Simulation summary

crystal; space group; case; measured; functional; remark; ionization energy [eV]
chernovite (YAsO4); -; (110)-oriented surface, 7.5-Å-thick slab; -; r²SCAN; -; 7.89
Cd2SbPS6; -; sheet; -; r²SCAN+D3(BJ); doubtful; 6.42
As2 Ga2 In1 Sb1; P3m1; (11-20)-oriented surface, 6.4-Å-thick slab; -; HSE; -; 5.22
ordered GeS0.5Se0.5; P2_1/m; 2D slab, 3 layers thick; GeS0.5Se0.5 (alloy, Pnma): ionisation energy 5.6 eV (XPS); rev-vdW-DF2; -; 4.88
1T-HfSe2; -; 2D slab, 2 layers thick; -; r²SCAN+rVV10; -; 5.80
HfTiO4; I-4m2; (100) surface, 5.8 Å film; -; DFT-LDA; -; 6.79
YPb2VO6; Amm2; (010) surface, 12.4 Å film; -; GGA-PBEsol; -; 6.16
ordered Ga0.6Al0.4Sb; R3m; (11-20)-oriented surface, 4.3-Å-thick slab; -; GGA-PBE; -; 4.98
orthorhombic SnS; Pnma; (110)-oriented surface, 7.6-Å-thick slab; SnS (Pnma): ionisation energy 4.71 eV (single crystal, 300 K, XPS); LAK; -; 5.28
V2Cl3Br3; -; sheet; -; HSE; doubtful: the cells may differ in a second way, such as a distortion that only some of them made, so their differences needn't come from the stated change; 7.41
S2 W1; P6_3/mmc; 2D slab, 4 layers thick; S2 W1 (R3m): ionisation energy 5.74 eV (film, 1 layer); GGA-PBE; -; 4.96
Al2 Ga1 P3; P3m1; (11-20)-oriented surface, 7.7-Å-thick slab; -; GGA-PBEsol; -; 5.64
orthorhombic BaCl2; Pnma; (010) surface, 9.4 Å film; -; HSE06@PBE; -; 7.86
ordered In0.2Ga0.8P0.6As0.4; Cm; (010)-oriented surface, 4.0-Å-thick slab; -; HSE06@PBE; -; 5.78
ordered In0.5Ga0.5Te; R-3m; (11-20)-oriented surface, 4.2-Å-thick slab; -; BLYP; -; 4.95
ordered Cd0.5Zn0.5O; P3m1; (11-20)-oriented surface, 10.1-Å-thick slab; -; HSE03; -; 6.45
wurtzite BP; -; (10-10)-oriented surface, 11.0-Å-thick slab; -; AM05; -; 4.90
Ag1 Li2 Sb1; Cmcm; (100)-oriented surface, 8.1-Å-thick slab; -; revPBE+D3(BJ); -; 3.32
Li2GeO3; Cmc21; (110) surface, 14.3 Å film; -; RPBE; -; 5.55
Mg3 S1 Se2; Cmc2_1; (010)-oriented surface, 10.8-Å-thick slab; -; GGA-PBEsol; -; 6.25
cuprite Cu2O; -; (111)-oriented surface, 5.0-Å-thick slab; ionisation energy 5.62 eV (cuprite, simple cubic, (111) face, 300 K, photoemission with 6 eV laser light); HSE03; -; 5.95
Cl1 Li4 N1; R-3m; (11-20)-oriented surface, 3.6-Å-thick slab; -; r²SCAN; -; 2.76
ordered Cd0.5Hg0.5Cl2; C2/m; 2D slab, layer count 1; -; PBE+D3; -; 7.68
Mg5 O6 Zn1; Cmmm; (010)-oriented surface, 12.7-Å-thick slab; -; GGA-PBEsol; -; 4.36
Hg1 Te1; -; (110)-oriented film, ca. 14 Å thick; -; GGA-PBE; -; 4.91
2H-WTe2; P6_3/mmc; 2D slab, layer count 1; -; HSE06@PBE; -; 4.84
ordered Hg0.6Zn0.4Se0.4Te0.6; R3m; (11-20)-oriented surface, 8.9-Å-thick slab; -; r²SCAN+D3(BJ)-ATM; -; 5.46
rock-salt PbTe; Fm-3m; (110) surface, 9.1 Å film; PbTe (Fm-3m): ionisation energy 5 eV (photoemission threshold); DFT-LDA; -; 4.94
tetragonal GeS2; I-42d; (110) surface, 13.8 Å film; -; r²SCAN; -; 6.92
W2Se3Te; Pmc21; sheet, 1 layer; -; PBE+D3(BJ); doubtful; 5.14
wurtzite ZnSe; -; (10-10)-oriented surface, 13.8-Å-thick slab; ZnSe (F-43m): ionisation energy 6.82 eV (vacuum-cleaved surface); GGA-PBE; -; 5.61
SnBiSbS4; -; neutral Bi-on-Sb antisite in a sheet, 28-atom cell; -; GGA-PBEsol; doubtful; 5.80